Simulation summary

revPBE+D3 run on orthorhombic Li1 Ni1 O4 P1 (No. 62) (remark: D3 may have made this false; without LO-TO splitting) finished: highest phonon wavenumber at q = 0 (without LO–TO splitting) = 1084 cm^-1
DFT (LDA) run on tiemannite (HgSe) (remark: without LO-TO splitting) finished: highest phonon wavenumber at q = 0 (without LO–TO splitting) = 132 cm^-1 [experiment: highest zone-centre phonon 133 cm⁻¹ (90 K, Raman scattering)]
AM05 run on scheelite-type CaMoO4 (I41/a) (remark: without LO-TO splitting) finished: highest phonon wavenumber at q = 0 (without LO–TO splitting) = 879 cm^-1 [experiment: highest zone-centre phonon 877 cm⁻¹ (Raman spectroscopy)]
optB88-vdW run on B2 TlCl (remark: without LO-TO splitting) finished: highest phonon wavenumber at q = 0 (without LO–TO splitting) = 56 cm^-1 [experiment: zone-centre TO phonon 63 cm⁻¹ (infrared reflectivity oscillator fit)]
HSE06+D3 run on chalcostibite CuSbS2 (remark: without LO-TO splitting) finished: highest phonon wavenumber at q = 0 (without LO–TO splitting) = 372 cm^-1 [experiment: CuSbS2 (chalcostibite, Pnma): highest zone-centre phonon 335 cm⁻¹ (film, Raman)]
DFT-PBE run on chalcopyrite ZnGeP2 (remark: without LO-TO splitting) finished: highest phonon wavenumber at q = 0 (without LO–TO splitting) = 373 cm^-1 [experiment: highest zone-centre phonon 399 cm⁻¹ (optical phonon spectroscopy)]
OFR2 run on bismuthinite (Bi2S3) (remark: without LO-TO splitting) finished: highest phonon wavenumber at q = 0 (without LO–TO splitting) = 297 cm^-1
r²SCAN0 run on cubic SrTiO3 (remark: without LO-TO splitting) finished: highest phonon wavenumber at q = 0 (without LO–TO splitting) = 552 cm^-1 [experiment: highest zone-centre phonon 546.1 cm⁻¹ (cubic perovskite, single crystal, 300 K, FTIR reflectivity)]